DFT results

ωB97M-V//ωB97X-D3(BJ) gives gaseous SiCl2(OCH2CF3) (name: dichloro(2,2,2-trifluoroethoxo)silicon) (remark: not checked against measurements) an adiabatic EA of 3.09 eV. scalar-relativistic LDA gives a two-atom system of uncharged P and Ti in free space (lowest-energy state found, with respect to the isolated atoms) (remark: not checked against measurements) an interatomic potential at 0.45 Å of 974.5 eV, an interatomic potential at 0.5 Å of 727.3 eV, an interatomic potential at 0.6 Å of 435.0 eV, an interatomic potential at 0.7 Å of 279.5 eV, an interatomic potential at 0.8 Å of 179.3 eV and an interatomic potential at 0.9 Å of 109.7 eV. r²SCAN with HSE06 band edges predicts that Al-site Ta in Al₃N₄Y (Cm) (ordered compound, not a random alloy, Wyckoff site 2a, 4 × N at d_avg = 1.95 Å, Δμ_i = 0 for every element i (relative to the pure element)) (remark: not checked against measurements) has an E_form (E_F at midgap) of -0.17 eV and a favoured charge state with the Fermi energy at the middle of the band gap of 2 e. ωB97M-V//ωB97X-D3(BJ) gives the gas-phase reaction Ru(C2H5)Cp(CO) + SiH(OSiH3)3 → RuH(Si(OSiH3)3)(C2H5)Cp(CO) (second reactant: a molecular model of a hydride; surface modeled: silica) (remark: not checked against measurements; the bond is only partly broken in the product) an enthalpy change of the reaction at 298 K of -111.5 kJ mol⁻¹, a reaction free energy ΔG at 100 °C and 1 bar of -37.4 kJ mol⁻¹, a reaction free energy ΔG at 200 °C and 1 bar of -16.9 kJ mol⁻¹, a reaction free energy ΔG at 300 °C and 1 bar of 3.5 kJ mol⁻¹ and a reaction free energy ΔG at 400 °C and 1 bar of 23.8 kJ mol⁻¹. DFT-r2SCAN predicts that a Ga atom (bonded to 5 O; 3.44 Å from the defect) at interstitial H (charge +1; as a hydroxyl; nearest metals Zn at 2.2 Å, In at 2.5 Å, In at 2.6 Å, In at 2.7 Å and In at 2.9 Å) in amorphous In-Ga-Zn oxide (In:Ga:Zn = 10:1:1) (remark: such values missed their lab check; a learned potential made the glass) has a ⁷¹Ga QCC (C_Q) of -11.7 MHz and an EFG asymmetry parameter η of 0.16. RPBE on r²SCAN geometries predicts that Cu diffusion by exchange with a vacancy in NZr (Fm3̄m) (occupying the N lattice site, associated with a missing N atom) (remark: not checked against measurements; activation energies built on it missed their lab check) has an E_m (3D) of 2.81 eV and a maximum saddle-point energy of the dopant-moving jumps, with the lowest dopant–vacancy pair as zero of 2.76 eV. HSE06-D3(BJ)//r²SCAN+rVV10 gives the etch step (*Si)2(*SiH)SiF + HF(g) + H2O(g) → (*Si)2SiF2 + *SiH2 + H2O(g) (HF breaking the Si-Si dimer bond, with H2O as the proton's relay; doped with P; P in place of a subsurface Si, two bonds from the site) on Si(100)-(2×1), with one H on each dimer atom (1.18 nm² cell) (remark: r2SCAN+rVV10 missed its lab check on barriers; a higher saddle may lie on the way; a state is metallic, and so sensitive to the k-mesh; for very heavy doping, and the dopant's effect is uncertain by about 0.1 eV; its electronic state is in doubt; the saddle covers only part of the step) a reaction barrier measured from the adsorbed initial state of 1.13 eV, a saddle-point energy relative to the separated-reactant asymptote of 0.39 eV and a reverse activation barrier with respect to the adsorbed final state of 1.78 eV. optB88-vdW//rev-vdW-DF2 predicts that the dissociation of adsorbed N₂H₄ into adsorbed NH₂NH and H on F-precovered Ir(111) (7.8 F atoms per nm²) (supercell area of 1.03 nm²) (remark: not checked against measurements) has a reaction energy at infinite separation of the adsorbed species of 0.63 eV. transition-state theory on r²SCAN+rVV10 gives the reaction [C4H10O3P]H* + Hf(MeCp)2Me(OMe) → [C4H10O3P]Hf(MeCp)2(OMe)* + CH4 (Hf(MeCp)2Me(OMe) = methoxo(methyl)bis(methylcyclopentadienyl)hafnium) at a full inhibitor layer of butylphosphonic acid (bound by BuPO3H2 + OH* → PC4H10O3* + H2O; 3.3 per nm²) on non-crystalline HfO₂ with 6.7 surface OH groups per square nanometer (A = 1.19 nm², P = 10 Pa) (remark: not checked against measurements; one patch of a glass that a learned potential made; other bonds change too; with estimated vibrations) a log10 of the rate constant of the reverse reaction in s⁻¹ at 250 °C of 2.7. B3LYP-D4/C-PCM with no outer waters gives the [MoF₄(OH)₂]²⁻ dianion in the aqueous phase (octahedral, spin multiplicity 3) a minimum molybdenum-to-fluorine bond distance of 2.013 Å, a longest Mo–F bond of 2.032 Å and a length of the Mo–O(H) bond of 1.961 Å. DFT-r2SCAN gives an extra Mo atom in amorphous ZrB2 (relaxed from the largest voids, mean over sites) (remark: this method missed its lab check; a learned potential made the glass; some hops end in hardly any well; single hops understate the barrier to diffusion) a single-hop diffusion barrier, easiest hop of 2.66 eV and a formation energy of the saddle-point configuration of the lowest-barrier hop, with μ_Mo = E(bulk Mo) of 2.97 eV. PBE0-D3(BJ) on r²SCAN+rVV10 geometries predicts that the reaction In-O + H2O → In-OH + H-O of one molecule with one In-O bond in InGaZnO₄ with an amorphous structure (at one 2.27 Å bond picked as typical, with the attacked In bonded to 6 O, and the leaving O to 2 Ga, 1 Zn and 1 In at angles of 95°, 96° and 96° to the bond) (remark: the same calculation in r2SCAN+rVV10 missed its lab check on reaction energies; a learned potential made the glass; other bonds change too; the search is unsure in glasses with a metal; the attacked bond doesn't fully break) has an energy of the product minus that of the free molecule plus the empty glass of 0.82 eV. LAK + defect scattering theory gives an Al monovacancy in AlRe₂ (I4/mmm) (remark: not checked against measurements; may not be converged with the cell's size) a Tr(Δρ_0)/(3c) (c → 0) of 16.8 μΩ cm per at.%. ωB97M-V//ωB97X-D3(BJ) predicts that the gas-phase dissociative ionization e⁻ + CF3C≡CH → CF2CCH⁺ + F + 2 e⁻ (parent molecule: 3,3,3-trifluoropropyne) has a thermodynamic threshold (T = 0 K) of 13.10 eV. DFT-r2SCAN gives the fcc Cu(111) / Pd3Si-terminated Fe2P-type Pd2Si(0001) junction (stack order bottom → top, 7:1 coincidence-lattice match, strained by at most 1.7%, twist angle 10° between consecutive crystals' close-packed rows) (remark: an idealized interface) an electrons lost per unit area by the lower Cu (Bader analysis, negative if gained) of 0.4 e/nm² and an upper-Pd₂Si net Bader charge per unit area of -0.4 e/nm². RPBE//rev-vdW-DF2 predicts that Ti(N(CH3)2)(NH2)Cp adsorbed on N/Ti-terminated TiN(100) (remark: the same calculation in rev-vdW-DF2 missed its lab check) has a formation energy referenced to solid Ti and gas-phase CH₄, NH₃ and H₂ of 6.82 eV. LAK on r²SCAN geometries gives a Ga atom (bonded to 4 O; 3.22 Å from the defect) at an O vacancy holding one H (charge +1; as H on metal; the missing O was bonded to 1 In, 1 Ga and 2 Zn; nearest metals Ga at 1.8 Å, Zn at 1.9 Å, In at 2.4 Å, Zn at 2.6 Å and Ga at 3.6 Å) in amorphous In-Ga-Zn oxide (In:Ga:Zn = 1:3:2) (remark: such values missed their lab check; a learned potential made the glass) a ⁷¹Ga QCC (C_Q) of 14.8 MHz. DFT-r2SCAN gives N-substituted SiGe (F-43m, 3.7% N occupancy on the Si site, 8.7×10²⁰ cm⁻³) (ordered alloy, neutral dopants in a periodic supercell, undoped r2SCAN lattice parameters, without SOC) (remark: not checked against measurements) a L-valley energy relative to the conduction band minimum in the undoped host of 0.421 eV and a Δ(E_L − E_c) of the L conduction valley on doping of 0.118 eV. DFT-r2SCAN gives Al (Fm3̄m) (relaxed [100] tensile loading at a fixed hydrostatic pressure of 8 GPa, with the pressurized crystal as the stress and strain reference) a volume change at 15% tensile strain of 7.7 %. PBE0-D3(BJ)//ωB97X-D3(BJ) predicts that gaseous GaMe2(NC4H8) (name: dimethyl(pyrrolidino)gallium) has a vertical IP of 7.64 eV. transition-state theory on r²SCAN+rVV10 gives the reaction HfCp2Me2 → Hf(C5H5)2Me* + Me* (HfCp2Me2 = bis(cyclopentadienyl)dimethylhafnium) at a full inhibitor layer of trimethoxy(propyl)silane (bound by Si(nPr)(OMe)3 → SiC5H13O2* + CH2O* + ½ H2; 2.0 per nm²), less one molecule per cell, on clean W(110) (A = 1.48 nm², P = 10 Pa) (remark: not checked against measurements; from a constrained structure, not a true saddle; the product can fall back, so it assumes a further step that takes 1 s; the reference layer relaxed to a lower form; the true top may be higher; with estimated vibrations) a base-10 logarithm of the per-site net rate in s⁻¹ at 150 °C, assuming no competing reactions of -8.1, a base-10 logarithm of the per-site net rate in s⁻¹ at 250 °C, assuming no competing reactions of -6.5 and a base-10 logarithm of the per-site net rate in s⁻¹ at 350 °C, assuming no competing reactions of -5.8. harmonic transition-state theory on r²SCAN+rVV10//rev-vdW-DF2 gives the reaction Rh(Me-amd)* + H* → Rh* + HMe-amd* on Si-terminated MnP-type RhSi(011) (axes b < a < c) (HMe-amd: N,N'-dimethylacetamidine, Me-amd: N,N'-dimethylacetamidinate) (remark: the same calculation in rev-vdW-DF2 missed its lab check on barriers; the saddle is only one stage's, and another may be higher; DFT didn't follow the whole path) a log10(k_f/s⁻¹) at 200 °C, per site at unit coverages of 3.8, a log10(k_f/s⁻¹) at 300 °C, per site at unit coverages of 5.4, a log10(k_f/s⁻¹) at 400 °C, per site at unit coverages of 6.5 and a log10 of the site-normalized backward rate constant in s⁻¹ at unit coverages, 300 °C of 10.2. DFT-PBEsol gives AlRu (Pm3̄m) (under uniaxial tension along [100], all other stress components relaxed) a tensile Cauchy stress σ at a strain of 15% of 23.4 GPa, a tensile Cauchy stress σ at a strain of 16.2% of 23.0 GPa and a tensile Cauchy stress σ at a strain of 17.5% of 21.9 GPa. r²SCAN+rVV10 gives monoclinic (P21/c) HfO2 with In on 18.8% of the cation sites and compensating vacancies on 4.69% of the O sites (stress-free, one quasi-random Hf26In6O61 cell) (remark: not checked against measurements) a min(a_pc, b_pc, c_pc) of 5.142 Å, a pseudocubic lattice parameter b_pc, with a_pc ≤ b_pc ≤ c_pc of 5.163 Å and a longest pseudocubic lattice parameter of 5.292 Å. ωB97M-V//r²SCAN+rVV10 gives the reaction GaCH3(g) → GaCH3* (adsorption of a growth species) on clean (110) face of InP (1.47 nm² supercell) (remark: not checked against measurements) an adsorption energy (negative values indicate binding) of -1.53 eV. r²SCAN+rVV10 gives a single Mo adatom on one layer of pseudomorphic Ru on Ta(110) (remark: this method missed its lab check on metal adatoms; the adatom is metastable, as it's lower once it enters or rearranges the surface; the slab's magnetism may be an artefact; the clean slab's structure differs between functionals; the added element's arrangement is assumed) an energy change on adsorbing an isolated atom on the surface (negative if bound) of -5.226 eV. PBEsol + Boltzmann transport gives NiB (Cmcm) (remark: the same calculation in r2SCAN missed its lab check) an electrical resistivity due to phonon scattering at 295 K, current along a of 12.3 uOhm cm, a phonon-limited electrical resistivity along b at 295 K of 9.73 uOhm cm, a ρ_ph along the c axis at 295 K of 8.22 uOhm cm and an average electrical resistivity over crystal directions at 295 K, phonon scattering only of 9.80 uOhm cm. r²SCAN with semicore states predicts that a Ga atom (bonded to 5 O at 1.82 to 2.32 Å) in glassy Ga₂O₃ (undefected host, quenched structure no. 4) (remark: such values missed their lab check; a learned potential made the glass) has a ⁷¹Ga QCC (C_Q) of -26.8 MHz. DFT-HSE06 predicts that O vacancy with added H near the amorphous Al₂O₃/amorphous In₃GaZn₂O₈ interface (distance from interface 1 into the amorphous In₃GaZn₂O₈: 1.3 Å) (remark: one site in one model; the passivant doesn't stay bonded at the defect; this method missed its lab check) has an isotropic hyperfine coupling constant A_iso of the 69Ga nucleus with the most spin density, charge state +2 of 1736.2 MHz. DFT-r2SCAN predicts that an O atom (bonded to 2 Ga and 1 Zn; 2.72 Å from the defect) at an O vacancy holding one H (charge +1; as H on metal; the missing O was bonded to 1 In, 1 Ga and 1 Zn; nearest metals Ga at 1.8 Å, In at 2.1 Å, Zn at 2.5 Å, Ga at 2.8 Å and Zn at 3.4 Å) in amorphous phase of In-Ga-Zn-O with 1:2:1 cation stoichiometry (remark: not checked against measurements; a learned potential made the glass; without the cell's charged background, about 0.2 eV higher per unit of positive charge; with the core hole its sign may differ) has an O 1s binding energy shift without final-state effects, relative to the O average in the defect-free film of 0.11 eV and an O 1s BE shift (initial state only, same atom, defective minus pristine) of 0.29 eV. scalar-relativistic ωB97M-V gives an isolated pair of neutral Na and Hf atoms (lowest electronic state found, head-on collision, by centre-of-mass energy) (remark: not checked against measurements; lacks spin-orbit coupling, which matters here) a minimum interatomic separation R_min in a collision at 1 eV of 2.334 Å, a minimum interatomic separation R_min in a collision at 3 eV of 1.966 Å, a minimum interatomic separation R_min in a collision at 10 eV of 1.583 Å, a minimum interatomic separation R_min in a collision at 30 eV of 1.288 Å and a minimum interatomic separation R_min in a collision at 100 eV of 0.980 Å. DFT-PBEsol gives L21 AlAu₂Sc (remark: the lattice has imaginary phonons at 295 K in one or more functionals) an a of 6.5089 Å. Measurements on it find a = 6.53 Å.